Simulation summary

With r²SCAN+rVV10, we obtain for Y2ScTe3 (space group Immm) an imaginary part of the dielectric constant due to interband transitions at 3 eV of 3.4 and an imaginary part of the dielectric constant due to interband transitions at 5 eV of 9.0. With r2SCAN, we obtain for CaAu₄In₅ (space group C2/m, no. 12) a volume of 23.4 Å3/atom. With r2SCAN, we obtain for Pd₁₃Tl₉ (space group P3̄m1, no. 164) an imaginary part of the dielectric constant due to interband transitions at 3 eV of 8.7 and an imaginary part of the dielectric constant due to interband transitions at 5 eV of 7.0. With r2SCAN, we obtain for Ba₂Au₁₅Sn₂ (space group R3̄m, no. 166) a principal component of the electric field gradient at the barium site of 7.16 ×10²¹ V/m², a quadrupole asymmetry parameter for barium of 0.00, a magnitude of C_Q(Ba) of 40.8 MHz, a highest Ba NQR frequency of 20.4 MHz, a principal component of the electric field gradient at the tin site of -23.6 ×10²¹ V/m² and a quadrupole asymmetry parameter for tin of 0.00. Calculations on Sc₄IrZn₃ (space group P4/mmm, no. 123) with r2SCAN yield a shear modulus of elasticity of 50.8 GPa, a Young's modulus (Y) of 130 GPa, a Poisson's ratio σ of 0.28, a ρ of 6.60 g/cm³, a bulk modulus under hydrostatic loading of 100 GPa and an A_U of 1.0. Calculations on PdZnInGa (space group Cm, no. 8) with r2SCAN yield an imaginary part of the dielectric constant due to interband transitions at 3 eV of 14 and an imaginary part of the dielectric constant due to interband transitions at 5 eV of 5.9. With r2SCAN, we obtain for TaFe₄Ag (space group F4̄3m, no. 216) a Ta-site μ_spin magnitude (incl. SOC) of 0.89 Bohr magnetons, a Fe-site μ_spin magnitude (incl. SOC) of 2.55 Bohr magnetons and a spin contribution to the total magnetic moment with SOC of 8.50 μB per formula unit. Calculations on Mn₂Pd₉Cu (space group P4/mmm, no. 123) with r2SCAN yield a fractional change in magnetic moment per fractional change in volume of 0.28 and a bulk modulus under hydrostatic loading of 167 GPa. Calculations on V₅Co (space group Cmmm, no. 65) with r2SCAN yield a ratio of absorption cross-section to particle volume for a small sphere suspended in water at wavelengths of 400 to 700 nm of 10 μm²/μm³ and a ratio of absorption cross-section to particle volume for a small sphere suspended in water at wavelengths of 700 to 1350 nm of 3.8 μm²/μm³. Calculations on Sc₃Te₂Se₂ (space group C2/m, no. 12) with r²SCAN+rVV10 yield an E_f of -1.69 eV per atom. Calculations on La3Al4Ge6 (space group P-3m1) with r2SCAN yield a volume of 22.9 Å3/atom. Calculations on LaGe₃ (space group R3̄m, no. 166) with r2SCAN yield a CIE L* of 83, an a* value of 0.00, a CIELAB yellow-blue coordinate b* of 1 and a CIELAB chroma C* of 1. With r2SCAN, we obtain for BaIr₄In₆ (space group I4̄2m, no. 121) a D(E_F) with spin-orbit interaction of 0.72 per eV per atom. Calculations on La₂MnN₃ (space group P1, no. 1) with r2SCAN yield an E_f of -1.27 eV per atom. Experiment gives La10Si8O3 (P6/mmm) a volume of 23.25 Å³/atom (298 K, diffraction). Calculations on La₁₀Si₈O₃ (space group P6/mmm, no. 191) with r2SCAN yield a volume of 23.3 Å3/atom. Calculations on CaCuBN (space group P4/nmm, no. 129) with r2SCAN yield a CIE L* of 68, an a* value of 4, a CIELAB yellow-blue coordinate b* of 26 and a CIELAB chroma C* of 26. With r2SCAN, we obtain for Ba₅InSi₂ (space group I4/mcm, no. 140) a fractional change in magnetic moment per fractional change in volume of 1.00 and a bulk modulus under hydrostatic loading of 23.3 GPa. Calculations on H-type lanthanum pyrosilicate with r2SCAN yield an electron effective mass m_n* (density of states) of 8.1 m₀, an effective density of states for electrons at room temperature of 5.8e+20 cm⁻³, an energy separation between the two lowest conduction bands of 0.02 eV, a hole effective mass of 18 m₀, a m_dh* of 12 m₀ and an effective density of states in the valence band at room temperature of 1e+21 cm⁻³. Calculations on NP-LaPtSn with r2SCAN (remark: metallic, and in good metals electrons carry most of the heat) yield a Pugh's ratio B/G of 2.67, a longitudinal wave speed c_L of 3.78 km/s, a transverse wave speed c_T of 1.89 km/s, a v_m of 2.12 km/s, a θ_Debye of 218 K and an amorphous limit of the lattice thermal conductivity of 0.50 W m⁻¹ K⁻¹. With r²SCAN+rVV10, we obtain for Bi2OSe2 (space group P4/nmm) a principal component of the electric field gradient at the oxygen site of -1.92 ×10²¹ V/m², a quadrupole asymmetry parameter for oxygen of 0.00, a magnitude of C_Q(O) of 1.19 MHz and a highest O NQR frequency of 0.357 MHz. Calculations on Mn₃OF₅ (space group C2/m, no. 12) with r²SCAN+U yield a volume of 12.2 Å3/atom. Calculations on MoMnRuAl (space group F-43m) with r2SCAN yield a volume of 14.1 Å3/atom. Calculations on NiIr₃ (space group I4/mmm, no. 139) with r2SCAN yield an ω_p of 6.26 eV, a square root of the mean-square Fermi velocity of 4.52 ×10⁵ m/s, a bulk resistivity × electron mean free path of 6.41 ×10⁻¹⁶ Ω m², a smallest principal plasma frequency of 4.46 eV, a largest intraband plasma frequency of 6.99 eV and a ρ × λ (best axis) of 5.38 ×10⁻¹⁶ Ω m². With r2SCAN, we obtain for HfNi₉Al₂ (space group P4/mmm, no. 123) a calculated E_gap of 0.00 eV.